1. lithium hexafluorostannate (Li2SnF6) [P-31m, No. 162], (10-10) surface plane, 8.7 Å film: HSE06 theoretical lowest direct band-gap energy E_dir 7.945 eV
2. Be2Zn4Te3Se3 [Cm]: PBEsol formation enthalpy -0.49 eV/atom
3. InAlGaN3 [P3m1, No. 156], (11-20) surface plane, 6.1 Å film: PBEsol surface energy σ 1.80 J/m^2
4. zirconium(IV) oxide (ZrO2) [Pca2_1, No. 29], (100) surface plane, 7.9 Å film: PBE CBM depth below vacuum 3.57 eV; vs experiment: ZrO2 (phase not stated): electron affinity = 2.5 eV
5. rock salt hafnium(IV) carbide: PBEsol density of states within about 0.4 eV of the Fermi energy 0.148 states/eV per atom, Drude ħω_p (rms average over x, y and z) 3.529 eV, direction-averaged ρλ 27.29 10⁻¹⁶ Ω m²
6. BaSrTiSnO6 [I-4]: PBE (remark: doubtful) reciprocal of the direction-averaged inverse hole effective mass 1.200 m0
7. tetragonal InTe [I4/mcm], (100) surface, 12.9 Å film: PBE theoretical lowest direct band-gap energy E_dir 0.390 eV; vs experiment: bulk InTe (I4/mcm): band gap = 0.22 eV (polycrystal, optical absorption)
8. alpha-strontium disilicide, point defect Al_Si, 1 in 16: PBEsol theoretical HOMO-LUMO energy gap ΔEHL 0.000 eV
9. gallium monotelluride (GaTe) [R3m, No. 160], 2D slab, 2 layers: LDA (remark: doubtful) ionization energy 5.10 eV; vs experiment: GaTe (C2/m): ionisation energy = 4.95 eV
10. MoTiC [P3m1, No. 156], (11-20) surface plane, 4.5 Å film: PBE average nearest-neighbor distance 2.041 Å, height difference between the highest and lowest nuclei in the film 2.999 Å, shortest interatomic contact 2.008 Å
11. cubic barium dichloride [Fm-3m, No. 225], (111) surface plane, 8.5 Å film: r2SCAN surface energy σ 0.22 J/m^2
12. In2Co4ZrHfSc2 [Amm2, No. 38]: LDA mean atomic volume 15.7 A^3/atom
13. NbTaN [P3m1, No. 156], (11-20) surface plane, 7.7 Å film: r2SCAN density of states within about 0.2 eV of the Fermi energy 0.550 states/eV per atom
14. Zn2NiPt [Pmmm, No. 47], (110) surface plane, 6.4 Å film: vdW-DF-cx theoretical bandgap energy 0.00 eV
15. GeSi2 [C2/m, No. 12], (110) surface plane, 11.1 Å film, hydrogen-capped: PBE0@PBE ionization energy 5.46 eV
16. TiZrSi2 [Pmn2_1, No. 31], point defect Ge_Si (next to 2 Si, 4 Ti and 3 Zr), 6.25% Ge: PBEsol unit cell dimension a 3.707 Å, length of lattice vector b 6.707 Å, cell parameter along the c axis 5.147 Å, average nearest-neighbor distance at the 9-coordinate dopant site 2.665 Å, relative variation of the volume per atom 0.427 %
17. KNO3 [R3m], Ba substituting for K, 1 in 7: PBE (remark: doubtful: it relaxed to a cell whose proportions differ from the given one's by over 8%) net spin magnetic moment per cell 1 μB, maximum spin magnetic moment on a single atom 0.070 μB
18. AgCu5Sn2 [Amm2]: PET-OMat-S (machine-learned potential) formation enthalpy 0.03 eV/atom
19. 4H-zinc monosulfide, (10-10) surface plane, 16.7 Å film: SCAN CBM depth below vacuum 3.85 eV; vs experiment: ZnS (phase not stated): electron affinity = 3.9 eV (300 K)
20. NdKTe2 [R-3m, No. 166]: r²SCAN+D4 net magnetization 0.75 μB per atom
21. RuB2 [Pmmn], (100) surface, 4.3 Å film: rVV10 (remark: doubtful: it includes the strain energy of another functional's geometry) surface energy σ 2.88 J/m^2
22. hcp zinc metal [P6_3/mmc, No. 194], (10-10) surface plane, 9.1 Å film: PBE work function 4.26 eV; vs experiment: Zn (P63/mmc): work function = 4.3 eV (value at 0 K)
23. MnTe, (110) film, about 10 Å thick, with Zn for the outermost Mn: PBEsol average nearest-neighbor distance 2.756 Å, separation of the outermost nuclei along the surface normal 7.962 Å, substituent–host NN distance in the slab 2.769 Å
24. Sn2S2SeTe [Cm, No. 8], 2D slab, 2 layers: rVV10 cleavage energy Ecl 0.39 J/m^2